Computed values

SrCa2Ga4 (space group Immm), spin-orbit: if heavy; r²SCAN; electrical resistivity of a square nanowire 8 nm wide at 300 K (r2SCAN, with any SOC correction) 45.3 μΩ-cm
NiYLiF₆ (space group P4₂nm); r2SCAN+U (remark: the magnetic order is undecided); net magnetic moment μ 0.22 μB/atom
TaGe (space group P2₁3); r²SCAN; cell volume per atom 16.7 Å³/atom
alpha-VO₅S; r2SCAN+U (remark: the magnetic order is undecided); maximum local moment m_max 0.73 μ_B; saturation magnetic polarisation Js 0.15 T; FM stabilisation energy against the most favourable competing order 0.0 meV per magnetic atom
LaTaO4 (space group Cmc21); G0W0 with spin-orbit coupling; theoretical energy gap 5.41 eV
Sb₄Se₃S₃ (space group P2₁/m); a thermal average over PBEsol's bands (fitted to HSE06's, with spin-orbit coupling); conductivity effective mass of holes from the HSE06 band structure 1.263 m_0
Ac₄N₃ (space group R3̄m); r²SCAN; net magnetic moment μ 0.00 μB/atom
CdAg₂SiTe₃Se (space group Cm); r2SCAN+rVV10; crystallographic density Dx 5.77 g cm⁻³; energy above the convex hull of competing phases 41 meV per atom; E_coh 3.07 eV/atom
MoP₂O₇ (space group C2); r2SCAN+U; Λ50 (r2SCAN+U phonon BTE, 300 K) 44.9 nm; r2SCAN+U BTE 4ph share of heat-carrying phonon scattering at T = 300 K 10.0 %; r2SCAN+U isotope effect P = κ_pure/κ_nat − 1 on the lattice thermal conductivity at 300 K 0.7 %
CaLi₂SiO₄ (space group I4̄2m); r2SCANh; net magnetic moment μ 0.00 μB/atom
Dy₂CO (105) surface (space group I4₁/amd); r²SCAN; surface formation energy 1.41 J m⁻²
AgCu2PS4 (space group Pmn21); Boltzmann equation in r2SCAN; Wigner coherence term as a fraction of the total lattice thermal conductivity at 300 K (r2SCAN, Boltzmann transport) 12.68 %; max-to-min anisotropy ratio of the phonon thermal conductivity at 300 K from r²SCAN BTE calculations 1.16; κ_lat along the lowest-conductivity axis (T = 300 K, r²SCAN) 1.14 W/m-K; average phonon broadening relative to mode frequency at 300 K from the BTE with the r2SCAN functional 4.99 %; average κL at 300 K (BTE, r2SCAN) 1.25 W/m-K
FeLaGe₃ (213) surface (space group I4mm); r²SCAN; surface formation energy 1.10 J m⁻²
TiCa₄N₄ (space group P1̄); HSE06; cell volume per atom 15.6 Å³/atom [experiment: volume 15.77 Å³/atom (diffraction)]
ferberite (FeWO4) (space group P2/c); r2SCAN+U+rVV10; E_form -2.05 eV/atom [experiment: formation enthalpy -1188 kJ/mol, or -2.052 eV/atom (monoclinic)]
V₁₃MgO₁₈ (space group P1); r2SCAN+U; E_form -2.37 eV/atom
Ga₅Y₉S₂₁ (space group R3); Boltzmann equation in r2SCAN; Wigner coherence term as a fraction of the total lattice thermal conductivity at 300 K (r2SCAN, Boltzmann transport) 66.44 %; max-to-min anisotropy ratio of the phonon thermal conductivity at 300 K from r²SCAN BTE calculations 1.00; r2SCAN BTE phonon thermal conductivity κph in the direction of poorest heat conduction at 300 K 0.59 W/m-K; average phonon broadening relative to mode frequency at 300 K from the BTE with the r2SCAN functional 4.67 %; lattice thermal conductivity (κxx + κyy + κzz)/3 at 300 K in r2SCAN 0.59 W/m-K
cinnabar-type HgSe; r2SCAN, static, by perturbation theory; maximum static SHG coefficient for parallel polarizations 32.49 pm/V; powder-averaged static SHG coefficient 22.42 pm/V
CdRb₂O₂ (space group Pbcn); r²SCAN; cell volume per atom 21.2 Å³/atom
MgZn2S3 (space group Cc); r²SCAN; E_form -1.19 eV/atom
spinel Sc₂CdS₄, gap: HSE06, wavelength: 589, thickness: 500; r2SCAN with independent particles and HSE06's gap; spread of the absorption onset energy E_onset between polarisations 0.00 eV; linear absorption coefficient at a wavelength of 589 nm 0.88 per μm; photovoltaic efficiency limit for an absorber thickness of 500 nm 15.7 %; IPA optical dielectric constant 6.17
NbIBr₃ (space group Immm); r2SCAN+rVV10; net magnetic moment μ 0.00 μB/atom
CaV₂O₁₀P₂ (space group Fdd2); r2SCAN+U (remark: without scattering by spins); lattice thermal conductivity along the a axis at 600 K from the Boltzmann transport equation with r2SCAN+U 2.01 W/m-K; r2SCAN+U phonon thermal conductivity in the b direction at 600 K from the Boltzmann transport equation 2.02 W/m-K; phonon thermal conductivity in the c direction at 600 K from the BTE with r2SCAN+U force constants 2.87 W/m-K; r2SCAN+U Boltzmann-transport lattice thermal conductivity κl along the highest-κ direction at 600 K 2.87 W/m-K; r2SCAN+U BTE mean phonon thermal conductivity at 600 K neglecting phonon-isotope scattering 2.30 W/m-K
Th3P4-type La₃S₄; r²SCAN; bulk modulus B 79 GPa [experiment: bulk modulus 74 GPa]
GaMg₃ (space group Pm3̄m); r²SCAN; bulk modulus B 47 GPa
ZnAlPSe (space group R3m); Boltzmann equation in the hybrid HSE06; coherence fraction κC/κL at 300 K (HSE06, BTE) 0.00 %; κph anisotropy ratio (max/min, 300 K, HSE06-BTE) 1.32; lowest directional lattice thermal conductivity at 300 K from the Boltzmann transport equation with HSE06 20.19 W/m-K; mean frequency-normalised phonon linewidth at 300 K from HSE06 Boltzmann transport 0.70 %; average lattice thermal conductivity at 300 K from the Boltzmann transport equation (HSE06) 24.47 W/m-K; average lattice thermal conductivity at 300 K for a grain size of 20 nm (HSE06) 5.6 W/m-K
zincblende AlSb; Boltzmann equation in the hybrid HSE06; coherence fraction κC/κL at 300 K (HSE06, BTE) 0.40 %; κph anisotropy ratio (max/min, 300 K, HSE06-BTE) 1.00; lowest directional lattice thermal conductivity at 300 K from the Boltzmann transport equation with HSE06 60.56 W/m-K; mean frequency-normalised phonon linewidth at 300 K from HSE06 Boltzmann transport 0.16 %; average lattice thermal conductivity at 300 K from the Boltzmann transport equation (HSE06) 60.56 W/m-K; average lattice thermal conductivity at 300 K for a grain size of 50 nm (HSE06) 11.6 W/m-K [experiment: thermal conductivity 56 W/(m K) (300 K)]
Al₂CuAgTe₄ (space group I4̄); HSE06; theoretical minimum direct band gap 2.10 eV; crystallographic density Dx 5.23 g cm⁻³; energy above the convex hull of competing phases 6 meV per atom
ZrCaAs₂ (space group R3̄m); linear response in PBEsol; λ 0.19
ZnMg₃Se₄ (211) surface (space group P4̄3m); r2SCAN+rVV10; surface formation energy 0.81 J m⁻²
SnZn₂GeP₄ (space group I4̄); HSE06; aa component of the lattice thermal conductivity tensor at 300 K (phonon Boltzmann equation, DFT-HSE06) 33.08 W/m-K; HSE06 phonon thermal conductivity in the b direction at 300 K from Boltzmann transport theory 33.08 W/m-K; component of the lattice thermal conductivity tensor along c at 300 K (DFT-HSE06, BTE) 32.85 W/m-K; phonon mean free path at 50% cumulative lattice thermal conductivity at 300 K (BTE, HSE06) 455.9 nm; isotopically pure mean κL at 300 K (HSE06, BTE) 35.74 W/m-K; fraction of the scattering of heat-carrying phonons arising from four-phonon (4ph) processes in an HSE06 Boltzmann transport calculation at 300 K 9.3 %
SnGe₂O₆ (space group P4₂/mnm); HSE06; theoretical minimum direct band gap 3.30 eV; crystallographic density Dx 6.54 g cm⁻³; energy above the convex hull of competing phases 36 meV per atom